| formula | space group | case | measured | theory | remark | computed electronic band gap [eV] |
|---|---|---|---|---|---|---|
| CdGeO$_{3}$ (cadmium metagermanate) | R$\bar{3}$c | - | - | optB86b-vdW | - | 1.2 |
| CdGeMg2O4 | Pmm2 | - | - | HSE06 hybrid DFT | - | 0.7 |
| ZnNiPt$_{3}$ | Cmcm | NM calculation | - | optPBE-vdW | - | 0.0 |
| GaNi$_{5}$Se$_{2}$ | I4/mmm | - | - | TASK | - | 0.0 |
| Zr$_{5}$Se$_{6}$Te$_{4}$ | P$\bar{3}$m1 | +1% biaxial strain in (0001), no Poisson relaxation | - | HSE12s+SOC | - | 0.0 |
| InPd$_{3}$ | Pm$\bar{3}$m | ε_[111] = +1.6%, uniaxial | - | DFT (PBEsol) | - | 0.0 |
| CsCuAs | C2/m | - | - | HSE06 hybrid DFT | - | 0.0 |
| C14H4S12 | P21 | - | - | HSE06+D3 | - | 2.2 |
| CoTi$_{3}$Hf$_{3}$SeS | P$\bar{6}$ | - | - | SG4 | - | 0.0 |
| Au$_{7}$Co | Fm$\bar{3}$m | - | - | DFT (PBEsol) | not the ground state | 0.0 |
| Ge$_{2}$Si$_{11}$C | Imm2 | external pressure of 6 GPa | - | r2SCAN meta-GGA | - | 0.0 |
| AgAl | Pm-3m | on the lattice of AgIn | - | DFT (PBEsol) | - | 0.0 |
| SbAlPAs | Pmm2 | - | - | HSE06 hybrid DFT | - | 0.0 |
| SrCaTe4 | P4/nbm | - | - | HSE12s | - | 0.8 |
| V$_{4}$Ti$_{3}$Nb$_{2}$ | P$\bar{3}$m1 | -1% biaxial strain parallel to (0001) | - | HSE06 hybrid DFT | - | 0.0 |
| MgCu$_{2}$GeS$_{2}$Se$_{2}$ | C2 | - | - | HSE06 hybrid DFT | - | 1.7 |
| skippenite (Bi$_{2}$Se$_{2}$Te) | R$\bar{3}$m | +4.5% biaxial strain in (11$\bar{2}$0), no Poisson relaxation | unstrained Bi2Se2Te (alloy, R-3m): band gap 0.25 eV (ARPES at 10-80 K) | mTASK | - | 1.6 |
| C$_{4}$H$_{10}$Te | P1 | - | - | rVV10 | - | 2.5 |
| Sb | Imma | - | Sb (amorphous): band gap 0.1 eV | HSE12 | - | 0.0 |
| BiAuCs$_{2}$ | Cmcm | +1.5% biaxial strain parallel to (001) | - | WC | - | 0.7 |
| carbon dioxide-III | Cmce | external pressure of 1 GPa | - | EV93 | - | 7.2 |
| InBPSb | P3m1 | -2.4% uniaxial strain along [1-100] | - | DFT-LDA | - | 0.0 |
| Au$_{2}$Zr$_{2}$C | R$\bar{3}$m | - | - | HSE06 hybrid DFT | - | 0.0 |
| C$_{20}$H$_{20}$S$_{2}$ | P$\bar{1}$ | external pressure of 2 GPa | - | HSE06+D3 | - | 3.4 |